DFT results

| formula | space group | case | expt. | functional | result |
|---|---|---|---|---|---|
| Ge5Se2Sn2Te5 | Cm | neutral Sn-on-Ge antisite defect (site 4 of 5), 42-atom cell, from the pure elements | - | r²SCAN | formation enthalpy -0.38 eV |
| Ca3Al2O6 | I4/mmm | P substituting for O (next to 1 Al), 1 in 30 | - | LDA | computed widest band gap in the vicinity of the Fermi level 2.389 eV; computed E_gap (HOMO-LUMO) 0.000 eV |
| TiMo3Se3Te5 | P1 | neutral Ti-on-Mo antisite (next to 1 Se and 5 Te), 24-atom cell, from the pure elements | - | r²SCAN+rVV10 | formation enthalpy -0.57 eV |
| Ga2PAs | Pmc21 | neutral As vacancy (site 1 of 2), 32-atom cell | undoped Ga2PAs (alloy, F-43m): band gap 2.0 eV (300 K) | N12 | computed widest band gap in the vicinity of the Fermi level 0.209 eV; computed E_gap (HOMO-LUMO) 0.000 eV |